| formula | symmetry | case | method | remark | result | measured |
|---|---|---|---|---|---|---|
| alpha-cristobalite SiO2 | - | uniaxial strain ∥ [110]: -1% | Vashishta (force field) | - | volume 13.5 Å³/atom | unstrained SiO2 (P41212): volume = 14.27 Å³/atom (296 K, diffraction) |
| WMoS2Se2 | Pm, monoclinic | biaxially strained by +2% in the (001) plane | r2SCAN+D3(BJ) | doubtful: it includes the strain energy of another functional's geometry | energy relative to the unstrained cell 4.670 meV/atom | - |
| PbGe | F-43m, cubic | - | r²SCAN | - | density of states within about 0.2 eV of the Fermi level 0.142 states/eV per atom; energy relative to the I-4m2 structure -113.2 meV/atom | - |
| CoNi3Ge4 | Pm, monoclinic | uniaxial strain ∥ [001]: -1% | GGA-PBE | - | calculated band gap 0.00 eV | - |
| CoRu | P63/mmc, hexagonal | - | WC | doubtful | mean Fermi velocity 3.082 10⁵ m/s | - |
| RbTlMg2F6 | P4/mmm, tetragonal | - | PET-MAD-S 1.6 (machine-learned potential) | - | formation energy -3.33 eV/atom | - |
| Mg2SnSiO6 | R3, rhombohedral | - | MACE-MPA-0 (machine-learned potential) | without LO-TO splitting | highest zone-center phonon frequency 679 cm-1 | - |
| Ag2In2Bi | P3m1, trigonal | - | GGA-PBE | - | density 8.508 g/cm³; mean distance to the nearest neighbour 2.948 Å; lattice constant a 4.775 Å; lattice constant c 12.93 Å; mean distance from the Ag site to its first shell of neighbours 3.067 Å | - |
| 3R-TaS2 | - | - | PBE+D3(BJ) | - | elastic constant C13 7.43 GPa; elastic constant C33 61.14 GPa; elastic constant C44 14.45 GPa; Poisson's ratio (Hill average) 0.245 | - |
| Cs2FI | R-3m, rhombohedral | 6 GPa | MACE-MPA-0 (machine-learned potential) | - | volume 32.2 Å³/atom | - |
| chalcopyrite CuTlSe2 | - | biaxially strained by -0.75% in the (110) plane | PBE+D3(BJ) | - | energy relative to the unstrained cell 0.757 meV/atom; mean in-plane stress, positive in tension -0.646 GPa | - |
| BiRuAl2O6 | R3, rhombohedral | 5 GPa | GGA-PBE | - | net magnetic moment 0.10 μB/atom | - |
| MnFeB2 | Pmc21 | - | RPBE | - | volume 8.3 Å³/atom | - |
| BiOBr | Pnma, orthorhombic | biaxially strained by +1.5% in the (001) plane | GGA-PBEsol | - | mean electron effective mass 0.60 m_e | - |
| Ag2AlInTe4 | I-4, tetragonal | - | PET-MAD-S 1.6 (machine-learned potential) | - | volume 32.3 Å³/atom | - |
| Ga6Al2NP7 | Pm, monoclinic | biaxially strained by -0.8% in the (100) plane | MACE-MPA-0+D3(BJ) (machine-learned potential) | - | volume 18.8 Å³/atom | - |
| TaMoS4 | P-6m2 | +0.5% biaxial strain in the (0001) plane | PBE+D3(BJ) | - | lattice constant a 3.244 Å; lattice constant c 11.99 Å; density 6.154 g/cm³; mean distance to the nearest neighbour 2.437 Å; shortest distance from Mo to its first shell of neighbours 2.420 Å; longest distance from Mo to its first shell of neighbours 2.420 Å | - |
| B2 ZnAu | Pm-3m, cubic | - | DFT-LDA | - | calculated band gap 0.00 eV | band gap = 0 eV (CsCl type, a metal, no gap) |
| MnWSb2 | P-3m1 | at 3 GPa | LAK | - | largest spin moment on one atom 3.562 μB | - |
| YCuTe2 | P3m1, trigonal | +2.4% (10-10) biaxial strain, out-of-plane dimension fixed | GGA-PBEsol | without LO-TO splitting | highest zone-center phonon frequency 174 cm-1 | - |
| kyanite (Al2SiO5) | P-1, triclinic | uniaxial strain ∥ [001]: +1% | PET-MAD-S 1.6 (machine-learned potential) | - | volume 9.2 Å³/atom | unstrained Al2SiO5 (P-1): volume = 9.19 Å³/atom (diffraction) |
| HfZrSi8C10 | Cm | - | GGA-PBE | - | formation energy -0.14 eV/atom | - |
| Sn3GeO4 | Cm | at 6 GPa | HSE06@PBE | - | calculated band gap 1.67 eV | - |
| Pr3Ni3Pb4 | I-43d, cubic | - | GGA-PBE | - | formation energy -0.36 eV/atom | - |